Simulation summary

[PBE0] monoclinic InSb2S4Cl (C2/m, #12): a = 20.495 Å, cell length b = 3.845 Å, c-axis length = 11.998 Å, angle between the a and c axes = 120.00 deg; vs observed: a = 19.877, b = 3.852, c = 11.484 Å (293 K, X-ray diffraction, on the paper's own axes)
[PBE+U] tephroite (dimanganese silicate): m_spin(Mn) = 4.25 μB; vs observed: ordered moment = 2.56 μB (tephroite, single crystal, for Mn, 20 K, M1 site, antiferromagnetic component, in applied magnetic field, polarized neutron diffraction)
[GGA-PBEsol] monoclinic Na7Co2O6 (C2/c, #15): m_spin(Co) = 2.32 μB, m_spin(O) = 0.26 μB
[AM05] orthorhombic cerium tritelluride (Cmcm, #63): a = 4.355 Å, cell length b = 26.201 Å, c-axis length = 4.357 Å; vs observed: b = 26.02 Å (single crystal, X-ray diffraction, on the paper's own axes)
[vdW-DF-cx] hexagonal zirconium(III) chloride (P63/mcm, #193): volume per atom = 27 Å^3/atom; vs observed: ZrCl3 (C2/m): volume = 40.84 Å³/atom (diffraction)
[HSE06+D3] half-Heusler LiCdP (F-43m): a = 5.970 Å; vs observed: a = 6.087 Å (experimental value quoted from Pearson's Handbook)
[BLYP] trigonal SrCd2Sb2 (P-3m1, #164): theoretical energy gap = 0.0 eV
[r²SCAN] Heusler Co2TiSi: a = 5.711 Å; vs observed: a = 5.747 Å (polycrystal, 295 K, X-ray diffraction)
[BEEF-vdW] cooperite (platinous sulfide): a = 3.543 Å, c-axis length = 6.164 Å; vs observed: a = 3.47, c = 6.11 Å (cooperite, tetragonal)
[r2SCAN+rVV10] monticellite (calcium magnesium orthosilicate): volume per atom = 12 Å^3/atom; vs observed: volume = 12.24 Å³/atom (diffraction)
[rev-vdW-DF2] monoclinic K3SmAs2S8 (C2/c, #15): a = 10.371 Å, cell length b = 18.668 Å, c-axis length = 8.782 Å, angle between the a and c axes = 116.56 deg
[r2SCAN0] hexagonal RbSc(SeO3)2 (P63mc, #186), based on the r2SCAN crystal structure: theoretical minimum direct band gap = 7.02 eV; vs observed: optical gap = 4.9 eV (298 K, UV-vis diffuse reflectance)
[B3LYP] Be2(BO3)(OH) (Pbca): enthalpy of formation = -2.6 eV atom⁻¹
[GGA-PBE] rock salt magnesium monosulfide: static k value = 16; vs observed: static permittivity = 11 (rock salt)
[PBE0] monoclinic tetraboron carbide (Cm, #8) (remark: in the model cell's axes, which needn't be the real crystal's): C11 = 530 GPa, C12 = 103 GPa, C13 = 95.5 GPa, C33 = 588 GPa, C44 = 217 GPa, C66 = 201 GPa
[RPBE] α-moly disilicide (I4/mmm, #139): C33 = 481 GPa, C44 = 190 GPa, C66 = 183 GPa; vs observed: C33 = 514.5 GPa, C44 = 204.2 GPa, C66 = 193.6 GPa